SevenNet-0+D3(BJ) (machine-learned potential) predicts that Na7Al3O8 in P-1 has a formation energy per atom of -2.29 eV per atom.
DFT (PBEsol) predicts that InMo<sub>3</sub>Se<sub>3</sub> in P6<sub>3</sub>/m has a formation energy per atom of -0.44 eV per atom.
PET-OMat-S (machine-learned potential) gives GaInPt in F-43m a formation energy per atom of -0.48 eV per atom.
DFT (PBEsol) gives Ag<sub>3</sub>Li in Pm-3m a formation energy per atom of -0.14 eV per atom.
MACE-MPA-0 (machine-learned potential) gives Cu<sub>4</sub>ZnCa in P-6m2 a formation energy per atom of -0.15 eV per atom.
PET-OMat-S (machine-learned potential) predicts that AgLiSe in P2<sub>1</sub> has a formation energy per atom of -0.63 eV per atom.
DFT (PBEsol) predicts that kesterite SnZnCu<sub>2</sub>S<sub>4</sub> has a formation energy per atom of -0.50 eV per atom. Experimentally, it has a formation enthalpy of -467.6 kJ/mol.
DFT (PBEsol) gives In4GaPAs4 in I-4m2 a formation energy per atom of -0.21 eV per atom.
PBE+D3(BJ) gives ReMo<sub>3</sub>S<sub>8</sub> in Imm2 a formation energy per atom of -0.87 eV per atom.
r2SCAN meta-GGA gives RhZr<sub>2</sub> in I4/mcm a formation energy per atom of -0.59 eV per atom.
PET-OMat-S+D3(BJ) (machine-learned potential) predicts that Zn<sub>2</sub>CdTe<sub>3</sub> in P3m1 has a formation energy per atom of -0.36 eV per atom.
MACE-MPA-0 (machine-learned potential) gives Hf4ZrCN4 in R3m a formation energy per atom of -1.66 eV per atom.